monoclinic NbW₃Se₄Te₄ (No. 6) | PBE+D3(BJ) | theoretical VBM–CBM gap: 0.00 eV
triclinic Cd₂Mg₃ZnO₆ (No. 1) | HSE06@PBE | theoretical VBM–CBM gap: 2.82 eV
SnSiO4 (C2221) | HSE06@PBE | theoretical VBM–CBM gap: 4.84 eV
Ni2GeSi (Pmn21), (010) surface, 16.0 Å film | DFT-PBE | theoretical VBM–CBM gap: 0.00 eV
GaAlN2 (R3m), (11-20) surface, 9.4 Å film | PBE0@PBE | theoretical VBM–CBM gap: 4.04 eV
rhombohedral InGaO₃(0001) surface (No. 148), 9.4 Å film | DFT-PBEsol | theoretical VBM–CBM gap: 1.91 eV [lab value: bulk InGaO3 (β-Ga2O3 type, C2/m): band gap 3.3 eV (approximate)]
monoclinic SnSSe (No. 12), freestanding sheet, 3 layers | HSE06@PBE | theoretical VBM–CBM gap: 1.42 eV [lab value: SnSSe (alloy, P-3m1): band gap 1.59 eV (nanostructure, diffuse reflectance)]
orthorhombic PtPd₂Ni₃Si₃(0 1 0) surface (No. 38), 15.7 Å film | DFT-PBEsol | theoretical VBM–CBM gap: 0.00 eV
zinc-blende GaN(1 1 0) surface (No. 216), 11.3 Å film | DFT-PBE | theoretical VBM–CBM gap: 1.41 eV [lab value: bulk GaN (β, F-43m): band gap 3.23 eV (300 K, direct)]
rhombohedral ordered Na₀.₅Li₀.₅Ta₀.₅Nb₀.₅O₃ (No. 146) | HSE06@PBE | theoretical VBM–CBM gap: 5.11 eV
orthorhombic MoVTe₄ (No. 51), freestanding sheet, 1 layer | DFT (LDA) | theoretical VBM–CBM gap: 0.00 eV
Au6CdZrSe3S3 (R3) | PBE0@PBE | theoretical VBM–CBM gap: 1.51 eV